bcc V, R-3m starting geometry by SCAN => V/N 13 Å³ per atom [measured: volume 13.88 Å³/atom (diffraction)]
NaGeP in R3m by DFT-PBEsol => stiffness matrix element C13 15.99 GPa, stiffness matrix element C33 66.61 GPa, stiffness matrix element C44 16.07 GPa, Poisson's ratio (Voigt–Reuss–Hill average) 0.234, longitudinal wave velocity of the polycrystalline aggregate 4.945 km s⁻¹, transverse sound velocity vt of the polycrystalline aggregate 2.913 km s⁻¹
tetragonal LaEr2In in P4/mmm, #123 by r2SCAN+SOC => net spin moment 1.5 μB/atom
cubic BaY3Pd in Pm-3m, #221 by DFT-r2SCAN => V/N 35 Å³ per atom